Computed values

According to PET-OMat-S (machine-learned potential), FeAu$_{2}$Ga (Fm$\bar{3}$m) (remark: not the ground state) has a volume per atom of 16.1 Å3/atom.
At the r2SCAN+D3(BJ) level, monoclinic InSe shows a volume per atom of 26.8 Å3/atom.
At the MS1 level, ZrV$_{3}$ (P4/nmm) shows a volume per atom of 15.9 Å3/atom.
According to PBEsol, Pt2Co2GeSi3 (Pm) has a volume per atom of 13.3 Å3/atom.
At the PET-OMAD-S (machine-learned potential) level, AgCuHgGeTe$_{4}$ (I$\bar{4}$) (+0.8% uniaxial strain along [110]) shows a volume per atom of 29.8 Å3/atom.
According to PBEsol, Mg$_{2}$AgAlTe$_{4}$ (I$\bar{4}$2m) (-0.5% biaxial strain in the (100) plane) has a volume per atom of 31.5 Å3/atom.
At the HSE06 level, Pt3In (I4/mmm) shows a volume per atom of 16.2 Å3/atom. Experiment gives Pt3In (Pm-3m) a volume of 15.86 Å³/atom (diffraction).
According to HSE06, AuCu$_{4}$Ag$_{2}$In$_{2}$ (C2/m) has a volume per atom of 16.0 Å3/atom.
According to PBEsol, Mg4PdAg2 (R-3m) has a volume per atom of 18.8 Å3/atom.
At the HSE06 level, SrLiSeF (P4/nmm) shows a volume per atom of 19.1 Å3/atom.
At the r2SCAN+SOC level, Lu$_{8}$O$_{8}$H$_{7}$F (R3m) (at 15 GPa) shows a volume per atom of 10.7 Å3/atom.
According to PBEsol, Cu$_{8}$Al (I4/mmm) has a volume per atom of 11.6 Å3/atom.